crystal; symmetry; lab value; functional; result
monocalcium ferrite; Cmcm, no. 63; CaFe2O4 (Pnma): bulk modulus = 181 GPa (synchrotron powder diffraction in a diamond anvil cell); r2SCAN+U; "band gap pressure coefficient -6.3 meV/GPa; theoretical band gap volume deformation potential 1.13 eV; theoretical volume deformation potential of the minimum direct band gap 0.97 eV; volume dependence of the magnetic moment, ∂ln m/∂ln V 0.10; bulk modulus B 178 GPa"
MgThN2; Pnma, no. 62; -; r2SCAN meta-GGA; "electron mass parallel to the b-axis 0.45 m0; electron effective mass along c 0.54 m0; effective mass of electrons along the crystallographic a axis 0.89 m0"
Fe8Ge2B3; Pmmn, no. 59; -; r2SCAN meta-GGA; "3d-projected electron count per Fe site in the occupied bands 6.8; barycentre of the filled part of the Fe 3d band referenced to the Fermi energy -2.94 eV; 4s-projected electron count per Ge site in the occupied bands 1.4; barycentre of the filled part of the Ge 4s band referenced to the Fermi energy -10.04 eV; 4p-projected electron count per Ge site in the occupied bands 3.2; barycentre of the filled part of the Ge 4p band referenced to the Fermi energy -4.60 eV"
Rb2CoAuO4; Amm2, no. 38; -; HSE06 hybrid DFT; theoretical energy gap 3.92 eV
Sr2InRhO6; P21/c, no. 14; -; r2SCAN meta-GGA; "average volume of strontium atoms by Bader partitioning 15.9 Å^3; average volume of indium atoms by Bader partitioning 11.1 Å^3; average volume of rhodium atoms by Bader partitioning 10.0 Å^3; average volume of oxygen atoms by Bader partitioning 12.9 Å^3"
Ho4NiB14; P4/mnc, no. 128; -; r2SCAN meta-GGA; "ε_2 at 3 eV excluding the intraband (Drude) term 8.2; ε_2 at 5 eV excluding the intraband (Drude) term 8.1"
CsBa2SnS4Cl; I4/mcm, no. 140; CsBa2SnS4Cl (α, monoclinic): density = 4.17 g/cm³ (calculated from X-ray cell); r2SCAN+rVV10; "hull distance 0.0 meV atom⁻¹; atomization energy per atom 4.34 eV atom⁻¹; ρ_calc 4.25 g/cm3; SOC-corrected formation energy -1.863 eV atom⁻¹"
Mg2ZrZn; Pmmm, no. 47; -; r2SCAN meta-GGA; "R(450 nm) 44 %; R(550 nm) 45 %; R(633 nm) 54 %; R(650 nm) 56 %"